Computed values

Formula & Space group & System & Method & Remark & Volume [Å³ per atom] & observed \\
\hline
Ga₃SbAs₄ & P3m1 & - & r²SCAN & - & 25.4 & - \\
Zr₄Pd₅In & P4/mmm & +2% uniaxial strain along [110] & r²SCAN & - & 18.6 & - \\
2H-BaNiO₃ & - & -1% biaxial strain in the (11-20) plane & r²SCAN & - & 13.0 & unstrained BaNiO3 (P63/mmc): volume = 13.20 Å³/atom (diffraction) \\
MgScInSiO6 & R3 & - & MACE-MPA-0 (machine-learned potential) & - & 10.6 & - \\
Ta3CuAu2Zn6 & Cmmm & - & LDA & - & 14.5 & - \\
Ag₂CoGeSe₄ & Pmn2₁ & spins parallel & LDA & doubtful: this method may have relaxed the cell to another structure than the given one & 21.6 & - \\
CaAuAs & P-6m2 & -1.2% uniaxial strain along [1-100] & MACE-MPA-0 (machine-learned potential) & - & 23.0 & - \\
ordered Zr₀.₅Ti₀.₅Se₂ & P2/m & - & rev-vdW-DF2 & - & 23.3 & volume = 23.13 Å³/atom (diffraction) \\
NpPd₅Al₂ & I4/mmm & - & SevenNet-0 (machine-learned potential) & not the ground state & 16.3 & - \\
ScAl4B3N8 & P3m1 & - & r2SCAN+D3(BJ) & - & 8.0 & - \\
HfSnS₄ & P-3m1 & - & r2SCAN+rVV10 & - & 22.6 & - \\
AlB2-type TaB₂ & P6/mmm & - & PET-OMat-S (machine-learned potential) & - & 9.2 & volume = 8.81 Å³/atom (diffraction) \\
LaYMn₂Al₆ & Fm-3m & - & LDA & - & 18.3 & - \\
CsAgF₆ & R-3 & - & r²SCAN & - & 17.5 & - \\
NiCo5Ge3 & P63/mcm & at 2 GPa & r²SCAN & doubtful & 11.3 & - \\
Y₂CuAl & P4/mmm & - & LDA & - & 20.7 & - \\
NbAl₅ & R32 & - & PBEsol & - & 16.1 & - \\
Mo₅Ag₃ & C2/m & - & PET-OMat-S (machine-learned potential) & - & 16.4 & - \\
Pb₃Zn₃SeTe₅ & P2/m & - & PET-OMAD-S (machine-learned potential) & - & 27.0 & - \\
Rb₂LaYTe₄ & P2/m & - & vdW-DF-cx & - & 37.9 & - \\
Ca₂YSe₃ & P-3m1 & - & r²SCAN & - & 25.1 & - \\
ordered In₀.₂₅Al₀.₇₅Sb₀.₂₅As₀.₇₅ & P3m1 & -2% biaxial strain in the (0001) plane & HSE06 & - & 25.0 & - \\
LaZr₂Pd₂ & I4/mmm & - & PBEsol & - & 22.8 & - \\
Ti₂SiAsTe₂ & P-4m2 & - & HSE06+D3(BJ) & - & 18.9 & - \\